Simulation summary

When hexagonal SrNiO3 (space group P63/mmc) (+3% uniaxial strain along [1-100], other dimensions held) is calculated with DFT (r2SCAN), the calculated VBM–CBM gap is 1.69 eV. We ran AK13 on α-Zn2V2O7 (space group C2/c) (at 1.5 GPa) and found that its calculated min. direct gap is 2.670 eV. We ran hybrid DFT (HSE06) on Rb2GeBr2I2 (space group I4/mmm) (biaxial ε∥ = -2%, (001) plane) and found that its ε⊥ (normal to the (001) plane) is 0.948 %. When YNi2Ge2 (space group I4/mmm) is calculated with RPA@r²SCAN, the enthalpy of formation is -0.70 eV atom⁻¹. We ran DFT (r2SCAN) on YBr3 (space group P63/m) (on the lattice of CeBr3) and found that its directional harmonic mean hole mass ⟨1/mh*⟩⁻¹ is 1.822 m_e, its stiffness matrix element C11 is 23.88 GPa, its stiffness matrix element C12 is 7.16 GPa, its stiffness matrix element C13 is 29.61 GPa and its stiffness matrix element C33 is 41.70 GPa. Experiment gives unstrained CdSnP2 (I-42d) a band gap of 1.17 eV. When chalcopyrite CdSnP2 (space group I-42d) (+3% biaxial strain in the (001) plane, other dimensions held) is calculated with hybrid DFT (HSE06), the calculated VBM–CBM gap is 0.84 eV. We ran DFT (PBEsol) on tetragonal thallium monoselenide and found that its wavenumber of the lowest-lying optical phonon at the Brillouin zone centre (negative if imaginary) is 15.70 cm^-1. When TiPtAu7 (space group Imm2) is calculated with EAM (force field) (remark: doubtful: it relaxed to a cell whose proportions differ from the given one's by over 8%), the bulk modulus B is 154 GPa.